Computed values

CsCl-type ZnAg by r²SCAN → volume 15.5 Å³ per atom [experiment: volume = 15.72 Å³/atom (diffraction)]